1. hexagonal barium zinc germanate [P6$_{3}$]: r²SCAN+rVV10 formation energy -2.30 eV/atom
2. tetragonal magnesium hafnium zirconium nitride MgHf$_{2}$ZrN$_{4}$ [I4/mmm]: r2SCAN formation energy -1.80 eV/atom
3. monoclinic BeCN$_{2}$ [P2$_{1}$/c]: r²SCAN+rVV10 formation energy -0.65 eV/atom
4. LiNi2P2 [I4/mmm]: PBE formation energy -0.62 eV/atom
5. ZrRhGa [Pnma]: PBEsol formation energy -0.83 eV/atom
6. RbAlO2 [Fd-3m]: r2SCAN formation energy -2.77 eV/atom
7. orthorhombic MgCo$_{2}$SiC [Cmcm]: r2SCAN formation energy -0.07 eV/atom
8. PrNi2P2 [I4/mmm]: r2SCAN formation energy -1.04 eV/atom
9. 3R-tungsten disulphide: r²SCAN+rVV10 formation energy -0.92 eV/atom; vs experimental value: WS2 (hexagonal, P63/mmc): formation enthalpy -259.4 kJ/mol (298 K)
10. monoclinic Y$_{2}$TeS$_{2}$ [C2/c]: r²SCAN+rVV10 formation energy -2.12 eV/atom
11. SrS2 [C2/c]: r2SCAN formation energy -1.62 eV/atom
12. orthorhombic calcium yttrium selenide CaY$_{2}$Se$_{4}$ [Imma]: r2SCAN formation energy -2.22 eV/atom
13. rhombohedral lanthanum bismuth bromide La$_{2}$BiBr$_{2}$ [R-3m]: vdW-DF3-opt2 formation energy -1.53 eV/atom
14. orthorhombic magnesium niobium iridium antimonide Mg$_{2}$NbIr$_{3}$Sb$_{3}$ [Imm2]: r2SCAN formation energy -0.56 eV/atom
15. orthorhombic rubidium platinum arsenide Rb$_{2}$PtAs$_{2}$ [Cmcm]: r²SCAN+rVV10 formation energy -0.60 eV/atom
16. TlBaOBr [C2/m]: rev-vdW-DF2 formation energy -1.80 eV/atom
17. ZrNi2Te [Fm-3m]: PBE formation energy -0.18 eV/atom
18. cubic protactinium nitride PaN$_{2}$ [Fm-3m]: r²SCAN+rVV10 formation energy -1.49 eV/atom
19. triclinic sodium orthoplumbate [P-1]: r2SCAN formation energy -1.43 eV/atom
20. ZrGa2Ge [I4/mmm]: r2SCAN formation energy -0.41 eV/atom
21. Y2CuO2I3 [P4/nmm]: r²SCAN+rVV10 formation energy -2.32 eV/atom
22. rhombohedral cesium nonachlorodibismuthate [R3m]: r²SCAN+rVV10 formation energy -1.79 eV/atom
23. zircon-type thorium orthosilicate: r2SCAN formation energy -3.63 eV/atom; vs experimental value: formation enthalpy -2118 kJ/mol (by oxide melt solution calorimetry)
24. monoclinic zirconium tritelluride [P2$_{1}$/m]: rev-vdW-DF2 formation energy -0.72 eV/atom
25. Ba₃PbNd₈Pd₄O₂₀ [P1]: r2SCAN formation energy -2.76 eV/atom
26. monoclinic YCCl [C2/m]: r²SCAN+rVV10 formation energy -1.54 eV/atom
27. hexagonal holmium platinum indium hydride Ho$_{3}$Pt$_{3}$In$_{3}$H [P-6]: r2SCAN formation energy -1.05 eV/atom
28. trigonal titanium indium nitride Ti$_{2}$In$_{2}$N [P-3m1]: r2SCAN formation energy -0.84 eV/atom
29. Sr2TiGeO6 [Fm-3m]: PBEsol formation energy -2.82 eV/atom
30. CdSO4 [Cmcm]: r2SCAN formation energy -1.53 eV/atom; vs experimental value: CdSO4 (Pmn21): formation enthalpy -933.4 kJ/mol (single crystal, 298 K)
31. TlNb6S8 [P-3]: r2SCAN formation energy -1.25 eV/atom
32. rhombohedral zinc palladium fluoride ZnPdF$_{6}$ [R-3]: r²SCAN+rVV10 formation energy -1.93 eV/atom